Relaxed structures from a DFT study of Rh on Ti's site in SrTiO3 (Pm-3m)

They can include metastable forms and reference structures, such as a clean host or a free molecule. Learned potentials proposed many of the starting structures, and made any amorphous part.

A periodic cell (O36RhSr12Ti11, charge -1), relaxed in r2SCAN with forces of up to 0.24 eV/Å left:
60
Lattice="3.9067 7.8133 3.9067 3.9067 3.9067 -7.8133 -3.9067 7.8133 -3.9067" pbc="T T T"
Sr 3.909 3.915 -7.809
Sr 3.91 7.805 -7.808
O 1.961 9.75 -7.811
Sr 0.003 11.723 -7.824
O 1.939 13.675 -7.759
O 3.851 5.849 -5.855
O -0.003 5.872 -5.856
Ti 1.97 5.862 -5.855
O 1.942 7.817 -5.858
O 5.859 7.868 -5.856
O 0.007 9.773 -5.882
Ti 1.955 9.766 -5.863
O 3.903 9.785 -5.867
Ti 5.86 9.751 -5.858
Ti 1.947 13.669 -5.877
O 3.908 13.67 -5.858
Ti 5.858 13.673 -5.86
O 5.854 15.621 -5.861
O 3.899 17.566 -5.86
Ti -1.95 9.768 -5.844
O 1.945 11.714 -5.847
O 1.946 15.629 -5.841
O -1.941 9.763 -3.962
O 1.952 1.962 -3.909
O 1.936 5.87 -3.899
Sr -0.009 7.817 -3.902
Sr 3.915 7.808 -3.912
O 1.97 9.755 -3.915
O 5.862 9.785 -3.899
Sr -0.004 11.715 -3.896
Sr 3.908 11.723 -3.904
O 1.954 13.663 -3.905
O 5.848 13.672 -3.91
Sr 3.901 15.622 -3.91
O 1.961 3.911 -1.968
Ti -1.956 5.876 -1.955
Ti 1.949 5.858 -1.95
O -1.954 7.76 -1.959
O 1.962 7.808 -1.956
Rh -1.953 9.769 -1.954
O 0.055 9.775 -1.959
Ti 1.936 9.762 -1.959
O 3.908 9.752 -1.956
O 1.977 11.722 -1.963
O 0.006 13.688 -1.953
Ti 1.959 13.672 -1.961
O 1.96 15.623 -1.971
O 0.002 5.84 -1.948
O 3.898 5.853 -1.932
Ti 5.853 9.765 -1.947
O 5.835 11.717 -1.943
O 1.944 5.875 -0.003
Sr -0.006 7.819 -0.005
Sr 3.91 7.816 0.002
O 1.963 9.767 0.002
Sr -0.007 11.711 -0.007
Sr 3.904 11.714 -0.004
O 1.95 13.655 -0.008
O 3.904 9.769 1.949
O 1.957 7.819 1.953

A periodic cell (O36RhSr12Ti11, charge +1, atomic moments summing to 1.9 μB), relaxed in r2SCAN with forces of up to 0.18 eV/Å left:
60
Lattice="3.9067 7.8133 3.9067 3.9067 3.9067 -7.8133 -3.9067 7.8133 -3.9067" pbc="T T T"
O 1.952 7.815 -9.766
Ti 1.962 9.738 -9.756
Sr 3.901 3.913 -7.814
O 1.957 5.856 -7.811
Sr -0.001 7.813 -7.812
Sr 3.902 7.809 -7.815
O -1.954 9.761 -7.808
O 1.95 9.765 -7.812
Sr -0.009 11.72 -7.807
O 1.931 13.678 -7.836
O 0.005 5.858 -5.857
Ti 1.906 5.862 -5.856
O -1.95 7.811 -5.851
O 1.956 7.811 -5.863
O 5.852 7.823 -5.864
Ti -1.951 9.769 -5.91
O -0.006 9.764 -5.851
Ti 1.951 9.766 -5.858
O 3.904 9.773 -5.857
O 1.95 11.723 -5.869
O 0.004 13.676 -5.869
O 3.903 13.675 -5.873
Ti 5.859 13.672 -5.86
O 1.95 15.628 -5.869
O 3.908 17.576 -5.859
O 3.92 5.85 -5.843
Ti 1.947 13.67 -5.81
Sr 0.003 3.904 -3.903
O -1.954 5.857 -3.905
O 1.962 5.857 -3.911
Sr 0.012 7.813 -3.909
Sr 3.893 7.811 -3.905
O -1.931 9.761 -3.884
O 1.944 9.769 -3.903
O 5.859 9.768 -3.909
Sr 0.007 11.72 -3.914
Sr 3.901 11.72 -3.91
O 1.953 13.679 -3.913
O 0.002 5.852 -1.957
Ti 1.953 5.858 -1.956
O -1.946 7.802 -1.951
O 1.95 7.814 -1.951
Rh -1.954 9.766 -1.953
O -0.014 9.777 -1.971
Ti 1.999 9.762 -1.958
O 3.901 9.768 -1.957
Ti 5.886 9.767 -1.98
O 1.957 11.723 -1.956
O 5.857 11.716 -1.952
O -0.002 13.676 -1.955
O 0.002 1.951 -1.941
O 1.956 3.902 -1.945
Ti 1.925 13.672 -1.926
O 1.955 5.86 -0.002
Sr 0.001 7.816 0
Sr 3.905 7.813 -0.002
O 1.948 9.77 -0.003
Sr 0.002 11.713 0.001
Ti 1.942 5.888 1.942
O 1.954 7.81 1.951

A periodic cell (O36RhSr12Ti11, charge +3), relaxed in r2SCAN with forces of up to 0.20 eV/Å left:
60
Lattice="3.9067 7.8133 3.9067 3.9067 3.9067 -7.8133 -3.9067 7.8133 -3.9067" pbc="T T T"
Ti 1.957 9.71 -9.761
O 0.011 9.78 -9.768
Rh 1.952 13.673 -9.766
O 1.961 13.669 -7.851
Sr -0.002 7.814 -7.806
O -1.95 9.759 -7.811
O 1.947 9.777 -7.817
Sr -0.017 11.717 -7.797
Sr 3.91 11.711 -7.806
Sr 3.914 15.629 -7.802
O 0.001 5.855 -5.855
Ti 1.886 5.854 -5.863
O 3.944 5.863 -5.87
O 1.961 7.809 -5.866
Ti -1.958 9.761 -5.925
Ti 1.951 9.767 -5.859
O 3.909 9.757 -5.855
O 1.955 11.725 -5.867
O 0.014 13.686 -5.876
O 3.908 13.673 -5.867
Ti 5.859 13.672 -5.86
O 1.973 15.63 -5.878
O -0.015 9.755 -5.844
Ti 1.955 13.677 -5.794
Sr 0.006 3.906 -3.907
O 1.971 5.85 -3.921
O -1.955 5.87 -3.896
Sr 0.016 7.811 -3.92
Sr 3.889 7.814 -3.893
O -1.961 9.772 -3.869
O 1.935 9.777 -3.893
O 5.86 9.754 -3.919
Sr 0.017 11.725 -3.924
Sr 3.897 11.717 -3.905
Sr 7.803 11.716 -3.915
O 1.949 13.681 -3.91
O 5.863 13.671 -3.909
O -1.953 3.915 -1.953
O -0.003 5.867 -1.96
Ti 1.953 5.859 -1.955
O -1.95 7.855 -1.952
Ti 2.017 9.771 -1.95
O 3.904 9.772 -1.959
Ti 5.884 9.767 -1.98
O -1.957 11.676 -1.958
O 5.875 11.716 -1.972
O -0.012 13.659 -1.953
O -0.002 1.953 -1.948
O 1.951 3.901 -1.948
O 1.945 7.817 -1.949
O -0.039 9.764 -1.944
O 1.937 11.723 -1.936
Ti 1.926 13.673 -1.926
O 1.933 15.623 -1.938
Sr -0.008 3.913 -0.01
O 1.958 5.847 0.003
Sr 3.906 7.812 -0.008
O 1.949 9.767 0.001
Ti 1.947 5.913 1.948
O 1.953 7.803 1.951

A periodic cell (O36RhSr12Ti11, charge +3, atomic moments summing to 3.6 μB), relaxed in r2SCAN with forces of up to 0.17 eV/Å left:
60
Lattice="3.9067 7.8133 3.9067 3.9067 3.9067 -7.8133 -3.9067 7.8133 -3.9067" pbc="T T T"
O 0.005 9.774 -9.769
O 1.95 15.595 -9.768
O 1.959 5.859 -7.814
Sr 0 7.813 -7.809
O -1.952 9.762 -7.81
O 1.95 9.774 -7.816
Sr -0.003 11.718 -7.807
Sr 3.909 11.713 -7.808
O 1.953 13.672 -7.846
Sr 3.913 15.623 -7.805
O 1.964 3.905 -5.864
O 0.003 5.856 -5.858
Ti 1.889 5.857 -5.861
O 3.939 5.859 -5.863
O 1.963 7.808 -5.864
Ti -1.955 9.764 -5.922
O -0.008 9.762 -5.851
Ti 1.95 9.766 -5.859
O 3.908 9.76 -5.856
Ti 5.848 9.811 -5.87
O 1.955 11.723 -5.869
O 0.007 13.677 -5.87
O 3.906 13.673 -5.867
Ti 5.859 13.672 -5.86
O 1.958 15.628 -5.872
O -1.959 7.811 -5.849
Ti 1.952 13.674 -5.799
Sr 0.004 3.906 -3.905
O -1.956 5.866 -3.903
O 1.964 5.858 -3.915
Sr 0.005 7.812 -3.909
Sr 3.901 7.813 -3.905
O -1.955 9.767 -3.875
O 1.942 9.768 -3.9
O 5.862 9.759 -3.911
Sr 0 11.72 -3.913
Sr 3.9 11.719 -3.909
O 1.951 13.676 -3.911
O -1.954 3.916 -1.953
O -0.002 5.865 -1.958
Ti 1.954 5.859 -1.955
O -1.95 7.844 -1.953
O 1.943 7.817 -1.95
Rh -1.954 9.766 -1.954
O -0.034 9.767 -1.952
Ti 2.015 9.768 -1.952
O 3.902 9.769 -1.956
Ti 5.892 9.766 -1.986
O 1.942 11.72 -1.951
O -0.006 13.664 -1.952
O -0.001 1.953 -1.948
O 1.951 3.902 -1.946
Ti -1.944 5.815 -1.943
Ti 1.919 13.672 -1.921
Sr -0.005 3.913 -0.006
O 1.956 5.852 0.001
Sr 3.904 7.812 -0.005
O 1.947 9.767 -0.001
O 1.953 7.803 1.952
Sr 3.899 7.815 3.899

A periodic cell (O36RhSr12Ti11, atomic moments summing to 0.9 μB), relaxed in r2SCAN with forces of up to 0.24 eV/Å left:
60
Lattice="3.9067 7.8133 3.9067 3.9067 3.9067 -7.8133 -3.9067 7.8133 -3.9067" pbc="T T T"
Sr 3.904 3.918 -7.814
O 1.957 9.75 -7.806
Sr 0 11.727 -7.814
O 1.949 13.68 -7.806
O 3.898 5.842 -5.864
O 0.007 5.869 -5.855
Ti 1.933 5.863 -5.856
O 1.956 7.814 -5.857
O 5.851 7.866 -5.859
Ti -1.95 9.77 -5.877
O -0.005 9.763 -5.86
Ti 1.953 9.767 -5.863
O 3.898 9.79 -5.856
Ti 5.857 9.76 -5.862
O 1.942 11.718 -5.852
O 0.004 13.676 -5.861
O 3.902 13.67 -5.866
O 5.854 15.621 -5.857
O 3.9 17.568 -5.859
Ti 1.948 13.669 -5.843
O 1.948 15.632 -5.849
O 1.952 1.956 -3.899
O 1.961 5.867 -3.913
Sr -0.003 7.82 -3.908
Sr 3.907 7.804 -3.906
O -1.95 9.759 -3.915
O 1.944 9.758 -3.901
O 5.865 9.786 -3.9
Sr -0.002 11.711 -3.907
Sr 3.908 11.721 -3.907
O 1.952 13.671 -3.914
O 5.86 13.668 -3.904
Sr 3.906 15.625 -3.908
O 1.964 3.908 -1.962
O 0.007 5.835 -1.958
Ti -1.952 5.865 -1.953
Ti 1.951 5.858 -1.951
O -1.946 7.759 -1.954
O 1.948 7.811 -1.958
Rh -1.954 9.766 -1.954
Ti 1.972 9.762 -1.958
O 3.898 9.757 -1.96
Ti 5.868 9.765 -1.962
O 1.97 11.725 -1.968
O 0.006 13.684 -1.955
O 1.958 15.621 -1.965
O 0.003 1.955 -1.948
O 0.008 9.783 -1.95
O 5.842 11.714 -1.939
Ti 1.944 13.673 -1.945
Sr -0.002 3.897 -0.001
O 1.949 5.876 -0.008
Sr 0.001 7.821 0.001
Sr 3.905 7.815 0
O 1.952 9.771 -0.003
Sr 0.001 11.708 0.001
Sr 3.903 11.719 0
O 1.946 13.653 -0.007
O 1.959 7.817 1.951
Ti 1.952 9.766 1.953

A periodic cell (O36RhSr12Ti11, charge +2, atomic moments summing to 2.7 μB), relaxed in r2SCAN with forces of up to 0.21 eV/Å left:
60
Lattice="3.9067 7.8133 3.9067 3.9067 3.9067 -7.8133 -3.9067 7.8133 -3.9067" pbc="T T T"
O 1.953 7.823 -9.765
O 0.007 9.775 -9.767
O 1.948 15.591 -9.768
O 1.959 5.857 -7.815
Sr -0.002 7.812 -7.808
O 1.952 9.776 -7.818
Sr -0.009 11.717 -7.8
Sr 3.911 11.713 -7.807
O 1.953 13.672 -7.847
Sr 3.916 15.624 -7.803
O 1.968 3.903 -5.866
O 0.005 5.854 -5.856
Ti 1.889 5.857 -5.862
O 3.942 5.856 -5.864
O 1.965 7.807 -5.864
Ti -1.956 9.763 -5.922
O -0.007 9.758 -5.853
Ti 1.948 9.766 -5.856
O 3.909 9.762 -5.853
Ti 5.847 9.811 -5.872
O 1.954 11.726 -5.868
O 3.907 13.673 -5.865
Ti 5.859 13.672 -5.86
O 1.961 15.629 -5.877
O -1.962 7.81 -5.844
Ti 1.953 13.675 -5.799
Sr 0.004 3.906 -3.908
O -1.957 5.866 -3.9
O 1.968 5.855 -3.914
Sr 0.01 7.812 -3.916
Sr 3.895 7.813 -3.899
O -1.954 9.767 -3.874
O 1.938 9.771 -3.9
O 5.863 9.759 -3.914
Sr 0.006 11.721 -3.919
Sr 3.899 11.719 -3.906
O 1.951 13.68 -3.911
O 1.955 17.572 -3.903
O -0.003 5.864 -1.961
Ti 1.956 5.859 -1.958
O 3.913 5.867 -1.961
O -1.948 7.848 -1.953
Rh -1.954 9.766 -1.954
O -0.036 9.77 -1.95
Ti 2.015 9.768 -1.952
O 3.901 9.771 -1.957
Ti 5.893 9.767 -1.987
O -0.008 13.664 -1.953
O -0.002 1.953 -1.949
O 1.952 3.9 -1.946
Ti -1.942 5.815 -1.942
O 1.94 7.819 -1.949
O 1.938 11.723 -1.948
Ti 1.918 13.672 -1.92
Sr -0.007 3.913 -0.008
O 1.954 5.85 0.004
Sr 3.906 7.812 -0.007
O 1.946 9.769 0.001
O 1.953 7.802 1.951
Sr 3.896 7.814 3.897

A periodic cell (O36RhSr12Ti11, charge +1, atomic moments summing to 1.9 μB), relaxed in r2SCAN with forces of up to 0.23 eV/Å left:
60
Lattice="3.9067 7.8133 3.9067 3.9067 3.9067 -7.8133 -3.9067 7.8133 -3.9067" pbc="T T T"
Ti 1.926 9.737 -9.756
O -0.028 9.856 -9.797
Rh 1.93 13.667 -9.768
O 1.838 7.821 -9.655
O 1.968 13.557 -7.875
Sr 3.871 7.817 -7.826
O 1.892 9.877 -7.814
Sr -0.03 11.718 -7.818
Sr 3.886 11.705 -7.821
Sr 3.889 15.619 -7.812
O 2.026 7.818 -5.962
O 2.02 15.619 -5.995
Ti 1.901 5.864 -5.88
O -0.019 5.963 -5.886
Ti -1.977 9.758 -5.935
Ti 1.928 9.773 -5.864
Ti 5.828 9.776 -5.888
O 3.88 9.879 -5.897
O 3.88 13.58 -5.856
Ti 5.832 13.663 -5.876
O 3.867 5.731 -5.826
O -0.031 9.674 -5.808
O 1.837 11.735 -5.772
Ti 1.919 13.682 -5.793
O -2.061 7.822 -5.716
O 5.721 7.831 -5.739
O 1.898 5.952 -3.907
Sr -0.012 7.813 -3.92
Sr 3.866 7.813 -3.903
O 1.965 9.675 -3.907
O 5.81 9.884 -3.912
Sr -0.019 11.72 -3.922
Sr 3.887 11.72 -3.913
Sr 7.778 11.722 -3.911
O 5.857 13.565 -3.907
O 1.899 13.805 -3.914
Sr 3.899 15.622 -3.907
O 1.962 17.448 -3.897
O -2.01 9.89 -3.843
O -1.854 7.798 -2.076
O 2.042 11.736 -2.062
O -0.018 2.047 -1.961
O 2.029 3.891 -2.042
Ti 1.92 5.856 -1.973
O 3.896 5.95 -2.006
Ti 1.959 9.762 -1.965
Ti 5.843 9.772 -2.002
O -0.001 9.896 -1.988
O -0.015 5.75 -1.921
O 3.882 9.666 -1.923
O -0.015 13.583 -1.923
Ti 1.915 13.667 -1.918
O 1.839 7.81 -1.849
O 5.728 11.705 -1.842
O 1.974 5.75 0.001
Sr 3.862 7.809 -0.017
O 1.911 9.88 0.001
Sr 3.877 11.715 -0.012
O 1.96 13.559 0.008
O 2.03 7.819 1.843

A periodic cell (O36RhSr12Ti11, charge -1), relaxed in r2SCAN with forces of up to 0.28 eV/Å left:
60
Lattice="3.9067 7.8133 3.9067 3.9067 3.9067 -7.8133 -3.9067 7.8133 -3.9067" pbc="T T T"
Sr 0.007 11.73 -11.709
Ti 1.943 9.783 -9.765
O 1.799 11.666 -9.674
O 1.978 5.967 -7.815
Sr 0.001 7.815 -7.812
Sr 3.912 7.805 -7.805
O 1.938 9.648 -7.813
Sr 0.001 11.729 -7.82
Sr 3.896 11.726 -7.812
O 1.974 13.777 -7.756
O 2.086 3.905 -5.952
O -1.798 7.81 -5.971
Ti 1.974 5.871 -5.852
O 3.908 9.63 -5.896
Ti 1.956 9.771 -5.86
O 0.013 9.925 -5.852
O 2.1 11.717 -5.944
O -0.006 13.517 -5.869
Ti 1.945 13.677 -5.877
Ti 5.857 13.675 -5.856
O 3.901 17.411 -5.886
O 3.853 6.01 -5.817
O 1.795 7.819 -5.752
Ti -1.953 9.767 -5.842
O 5.715 11.729 -5.757
O 3.914 13.826 -5.826
O 1.799 15.628 -5.746
O -1.97 9.668 -3.964
O 1.985 2.064 -3.912
O 1.909 5.764 -3.898
O -1.927 5.94 -3.915
Sr -0.021 7.811 -3.897
Sr 3.924 7.825 -3.917
O 5.839 9.683 -3.9
O 2.002 9.86 -3.915
Sr 0.003 11.709 -3.898
Sr 3.904 11.72 -3.899
O 1.927 13.565 -3.905
O -1.8 3.902 -2.055
O 2.118 7.808 -2.062
O 0.059 9.618 -1.991
Rh -1.951 9.764 -1.956
Ti 1.937 9.759 -1.957
O -1.797 11.775 -2.044
O 3.907 13.535 -1.978
Ti 1.961 13.671 -1.961
O 1.812 3.912 -1.867
Ti 1.945 5.862 -1.947
O 0.004 5.999 -1.921
Ti 5.852 9.769 -1.944
O 3.912 9.906 -1.924
O 1.826 11.72 -1.863
O 0.007 13.839 -1.926
O 1.975 5.98 -0.002
Sr 3.904 7.817 0.008
O 1.931 9.658 0.001
Sr -0.003 11.713 -0.008
Sr 3.904 11.717 -0.005
O 3.91 9.618 1.92
Ti 1.96 5.845 1.956

A periodic cell (O78RhSr26Ti25, charge -1), relaxed in r2SCAN with forces of up to 0.11 eV/Å left:
130
Lattice="11.72 3.9067 0 0 11.72 -3.9067 3.9067 0 11.72" pbc="T T T"
O 1.95 7.817 -1.963
O 3.911 9.75 -1.956
Ti 1.948 9.788 -1.955
Ti 5.855 9.769 -1.955
O 7.814 9.751 -1.954
Ti 9.764 9.766 -1.954
O 11.717 9.764 -1.952
O 1.952 11.675 -1.956
O 5.87 11.711 -1.955
O 7.81 13.661 -1.953
Ti 9.757 13.677 -1.954
O 11.709 13.659 -1.952
O 9.757 11.716 -1.95
Sr 0.009 0.011 0.01
O 1.954 1.954 -0.045
Sr 3.895 3.897 0.011
Sr 7.815 3.908 0.009
O 1.951 5.876 -0.004
O 5.858 5.858 -0.002
O 9.753 5.861 -0.01
Sr 3.898 7.815 0
Sr 7.818 7.809 0.003
Sr 11.731 7.804 0.009
O 1.953 9.752 0.004
O 5.859 9.767 -0.002
O 9.767 9.766 0.001
Sr 3.896 11.729 -0.01
Sr 7.809 11.725 -0.003
Sr 11.726 11.72 0
O 9.768 13.677 0.002
O 5.869 7.818 1.948
Rh 1.953 1.953 1.954
O 3.953 1.954 1.954
Ti 5.841 1.952 1.957
O 5.877 3.911 1.952
O 9.749 3.903 1.954
O 1.953 3.953 1.957
Ti 1.956 5.841 1.955
O 3.916 5.876 1.952
Ti 5.869 5.858 1.953
O 7.817 5.874 1.952
Ti 9.786 5.861 1.95
O 11.674 5.86 1.954
O 1.955 7.811 1.965
O 9.757 7.823 1.954
Ti 1.953 9.758 1.951
O 3.908 9.769 1.952
Ti 5.863 9.767 1.953
O 7.813 9.782 1.953
Ti 9.772 9.765 1.954
O 11.714 9.785 1.956
O 5.857 11.721 1.951
O 9.759 11.725 1.954
Ti 9.767 13.676 1.956
O 11.72 13.675 1.95
O 13.674 15.617 1.968
O 5.875 1.953 3.916
Sr 3.898 3.897 3.896
Sr 7.811 3.906 3.897
Sr 11.729 3.917 3.896
O 5.859 5.859 3.905
O 9.749 5.861 3.912
Sr 3.903 7.809 3.902
Sr 7.816 7.811 3.9
Sr 11.73 7.802 3.897
O 5.859 9.76 3.902
O 9.766 9.768 3.908
O 13.673 9.778 3.916
Sr 3.906 11.729 3.906
Sr 7.809 11.727 3.909
Sr 11.726 11.717 3.905
O 9.782 13.675 3.906
O 13.677 13.664 3.911
O 1.952 1.953 3.952
Ti 13.672 5.856 5.838
O 5.859 7.813 5.843
O 5.861 11.716 5.843
O 3.91 1.954 5.873
Ti 5.856 1.953 5.867
O 7.816 1.959 5.871
O 5.857 3.91 5.856
O 9.765 3.909 5.859
O 3.905 5.859 5.861
Ti 5.859 5.863 5.858
O 7.808 5.859 5.867
Ti 9.767 5.86 5.856
O 11.711 5.861 5.872
O 9.764 7.814 5.859
O 13.673 7.818 5.877
O 3.907 9.768 5.857
Ti 5.859 9.772 5.863
O 7.814 9.767 5.859
Ti 9.766 9.765 5.86
O 11.718 9.765 5.861
Ti 13.674 9.761 5.858
O 9.767 11.719 5.86
O 13.674 11.721 5.876
Ti 9.763 13.675 5.864
O 11.723 13.676 5.853
Ti 13.674 13.673 5.86
O 5.867 1.955 7.816
Sr 3.908 3.898 7.814
Sr 7.806 3.904 7.819
Sr 11.724 3.912 7.808
O 5.856 5.871 7.809
O 9.748 5.86 7.814
O 13.666 5.858 7.81
Sr 3.909 7.82 7.818
Sr 7.806 7.816 7.817
Sr 11.723 7.805 7.809
O 5.86 9.755 7.804
O 9.766 9.765 7.811
O 13.674 9.774 7.817
Sr 7.802 11.731 7.824
Sr 11.717 11.723 7.818
O 9.782 13.672 7.808
O 13.674 13.677 7.814
O 3.903 1.952 9.753
Ti 5.862 1.957 9.789
O 7.821 1.953 9.754
O 5.859 3.917 9.751
O 9.766 3.906 9.769
O 13.676 3.905 9.769
Ti 5.858 5.87 9.772
O 7.811 5.86 9.771
Ti 9.764 5.86 9.767
O 11.716 5.854 9.756
Ti 13.678 5.859 9.758
O 9.774 7.809 9.767
O 13.675 7.812 9.768

A periodic cell (O78RhSr26Ti25, charge +1, atomic moments summing to 1.9 μB), relaxed in r2SCAN with forces of up to 0.12 eV/Å left:
130
Lattice="11.72 3.9067 0 0 11.72 -3.9067 3.9067 0 11.72" pbc="T T T"
Sr 11.716 15.614 -3.901
O 1.951 7.822 -1.955
Ti 1.955 9.745 -1.952
O 3.907 9.751 -1.952
Ti 5.86 9.77 -1.955
O 7.816 9.755 -1.958
Ti 9.765 9.765 -1.956
O 1.953 11.707 -1.952
O 5.865 11.715 -1.953
O 9.754 11.714 -1.965
O 7.793 13.663 -1.956
Ti 9.774 13.674 -1.957
O 11.706 13.662 -1.955
O 5.854 1.955 0.003
Sr 3.913 3.914 0.003
Sr 7.809 3.904 -0.002
O 1.957 5.865 0.004
O 5.868 5.862 0.003
O 9.77 5.861 0.002
Sr 3.913 7.818 0.002
Sr 7.805 7.821 0.002
Sr 11.715 7.828 0.004
O 1.946 9.762 -0.003
O 5.86 9.77 0.003
O 9.767 9.762 -0.004
Sr 3.912 11.704 -0.005
Sr 7.824 11.71 -0.003
Sr 11.711 11.718 -0.002
O 9.758 13.672 -0.003
O 1.95 1.952 0.066
Ti 5.882 1.95 1.94
O 9.747 3.9 1.949
Rh 1.954 1.954 1.954
O 3.921 1.956 1.954
O 1.953 3.921 1.951
O 5.88 3.913 1.957
Ti 1.947 5.884 1.954
O 3.919 5.873 1.954
Ti 5.852 5.859 1.955
O 7.835 5.871 1.954
Ti 9.748 5.86 1.966
O 11.707 5.857 1.954
O 1.954 7.806 1.955
O 5.873 7.819 1.963
O 9.764 7.818 1.952
Ti 1.95 9.774 1.951
O 3.902 9.764 1.955
Ti 5.863 9.765 1.954
O 7.811 9.776 1.956
Ti 9.767 9.763 1.954
O 11.718 9.784 1.952
O 5.852 11.725 1.961
O 9.759 11.723 1.954
Ti 9.762 13.671 1.951
O 11.715 13.67 1.957
O 1.957 1.953 3.841
O 5.859 1.951 3.904
Sr 3.911 3.917 3.9
Sr 7.817 3.909 3.908
Sr 11.711 3.897 3.904
O 1.958 5.858 3.9
O 5.867 5.858 3.91
O 9.772 5.857 3.903
Sr 3.91 7.818 3.908
Sr 7.81 7.814 3.91
Sr 11.711 7.824 3.907
O 5.858 9.78 3.917
O 9.766 9.767 3.907
Sr 3.908 11.698 3.905
Sr 7.824 11.706 3.896
Sr 11.713 11.722 3.911
O 9.749 13.676 3.911
O 13.671 13.686 3.899
O 1.952 0.008 5.826
Ti 5.859 1.948 5.82
O 3.896 1.953 5.829
O 11.738 5.858 5.834
O 13.675 7.801 5.825
O 7.801 1.957 5.865
O 5.854 3.902 5.864
O 9.771 3.907 5.858
O 3.909 5.859 5.858
Ti 5.862 5.857 5.858
O 7.821 5.857 5.864
Ti 9.768 5.861 5.86
Ti 13.675 5.862 5.934
O 5.859 7.813 5.868
O 9.771 7.812 5.857
O 3.904 9.767 5.861
Ti 5.861 9.763 5.866
O 7.811 9.767 5.863
Ti 9.766 9.765 5.86
O 11.721 9.764 5.857
Ti 13.673 9.769 5.853
O 5.858 11.732 5.894
O 9.76 11.72 5.861
O 13.674 11.72 5.851
Ti 9.76 13.673 5.86
O 11.711 13.677 5.854
Ti 13.67 13.677 5.86
O 5.843 1.954 7.828
Sr 3.908 3.926 7.813
Sr 7.822 3.918 7.803
Sr 11.707 3.897 7.825
O 5.861 5.847 7.82
O 9.782 5.858 7.81
O 13.691 5.859 7.799
Sr 3.903 7.809 7.812
Sr 7.817 7.81 7.811
Sr 11.709 7.824 7.824
O 5.853 9.769 7.82
O 9.767 9.765 7.813
O 13.677 9.752 7.802
Sr 7.821 11.709 7.814
Sr 11.723 11.717 7.806
O 13.666 13.676 7.808
Ti 5.857 1.948 9.693
O 3.917 1.951 9.796
O 7.793 1.954 9.792
O 5.86 3.899 9.802
O 9.759 3.907 9.769
O 13.68 3.911 9.76
O 3.911 5.861 9.765
Ti 5.862 5.854 9.771
O 7.817 5.864 9.766
Ti 9.769 5.864 9.771
O 11.732 5.854 9.762
Ti 13.676 5.862 9.806
O 9.774 7.81 9.767
O 13.682 7.806 9.759

A periodic cell (O78RhSr26Ti25, charge +3), relaxed in r2SCAN:
130
Lattice="11.72 3.9067 0 0 11.72 -3.9067 3.9067 0 11.72" pbc="T T T"
O 0.003 5.863 -1.954
O 5.854 7.819 -1.955
Ti 1.961 9.71 -1.952
Ti 5.865 9.768 -1.956
O 7.813 9.781 -1.957
Ti 9.77 9.765 -1.956
O 1.954 11.745 -1.952
O 5.848 11.729 -1.953
O 9.777 11.726 -1.957
O 7.808 13.683 -1.954
Ti 9.787 13.672 -1.957
O 11.726 13.689 -1.954
O 1.954 7.818 -1.945
O 3.9 9.782 -1.949
O 1.951 1.953 0.025
O 5.844 1.954 0.006
Sr 3.913 3.916 -0.015
Sr 7.809 3.905 -0.014
O 1.955 5.849 0.003
O 5.86 5.861 0.004
O 9.782 5.86 0.008
Sr 3.917 7.817 0
Sr 7.803 7.825 -0.005
Sr 11.707 7.829 -0.01
O 1.949 9.778 -0.003
O 5.863 9.767 0.001
O 9.765 9.765 -0.001
Sr 3.919 11.703 0.01
Sr 7.825 11.707 0.005
Sr 11.707 11.718 0
O 9.765 13.674 -0.004
Ti 5.918 1.952 1.946
O 1.95 7.808 1.945
O 11.726 9.75 1.949
O 7.807 13.669 1.943
Rh 1.953 1.953 1.954
O 3.877 1.954 1.954
O 1.952 3.881 1.952
O 5.845 3.901 1.955
O 9.78 3.911 1.951
O 3.898 5.845 1.953
Ti 1.943 5.916 1.952
Ti 5.835 5.861 1.956
O 7.817 5.85 1.953
Ti 9.707 5.858 1.959
O 11.748 5.858 1.953
O 5.85 7.806 1.956
O 9.778 7.803 1.953
Ti 1.949 9.787 1.958
O 3.903 9.763 1.954
Ti 5.858 9.765 1.955
O 7.814 9.752 1.957
Ti 9.763 9.764 1.956
O 5.859 11.718 1.953
O 9.773 11.715 1.955
Ti 9.768 13.673 1.951
O 11.719 13.671 1.954
O 1.954 1.952 3.881
O 5.846 1.952 3.899
Sr 3.912 3.92 3.918
Sr 7.816 3.908 3.92
Sr 11.712 3.896 3.922
O 1.951 5.851 3.898
O 5.862 5.858 3.905
O 9.781 5.858 3.9
Sr 3.909 7.821 3.918
Sr 7.806 7.819 3.915
Sr 11.711 7.826 3.919
O 5.86 9.771 3.91
O 9.77 9.762 3.906
Sr 3.909 11.703 3.909
Sr 7.82 11.708 3.901
Sr 11.713 11.726 3.915
O 9.752 13.675 3.907
O 13.668 13.68 3.903
O 3.902 1.948 5.845
Ti 5.861 1.949 5.837
O 11.729 5.86 5.848
O 13.677 7.807 5.849
O 1.953 0.005 5.852
O 5.857 3.902 5.86
O 9.77 3.906 5.858
O 3.908 5.859 5.857
Ti 5.859 5.858 5.858
O 7.818 5.858 5.853
Ti 9.767 5.861 5.864
Ti 13.673 5.865 5.919
O 5.86 7.813 5.869
O 9.77 7.811 5.859
O 3.905 9.767 5.862
Ti 5.861 9.763 5.862
O 7.813 9.766 5.86
Ti 9.766 9.765 5.86
O 11.721 9.766 5.86
Ti 13.673 9.769 5.858
O 5.857 11.725 5.871
O 9.762 11.722 5.86
O 13.673 11.72 5.85
Ti 9.762 13.674 5.856
O 11.714 13.677 5.866
Ti 13.673 13.676 5.86
O 5.849 1.95 7.816
Sr 3.906 3.922 7.809
Sr 7.819 3.912 7.804
Sr 11.711 3.903 7.823
O 5.865 5.854 7.816
O 9.78 5.86 7.813
O 13.684 5.862 7.811
Sr 3.904 7.806 7.802
Sr 7.819 7.807 7.807
Sr 11.714 7.824 7.819
O 5.862 9.775 7.822
O 9.763 9.77 7.813
O 13.675 9.761 7.809
Sr 3.901 11.704 7.802
Sr 7.822 11.705 7.801
Sr 11.728 11.714 7.802
O 13.67 13.676 7.814
Ti 5.858 1.945 9.708
O 3.911 1.956 9.781
O 7.802 1.954 9.778
O 5.859 3.901 9.775
O 9.761 3.909 9.769
O 13.676 3.911 9.765
Ti 5.863 5.839 9.764
O 7.814 5.864 9.767
Ti 9.764 5.862 9.771
O 11.726 5.863 9.779
Ti 13.674 5.861 9.789
O 13.675 7.814 9.766
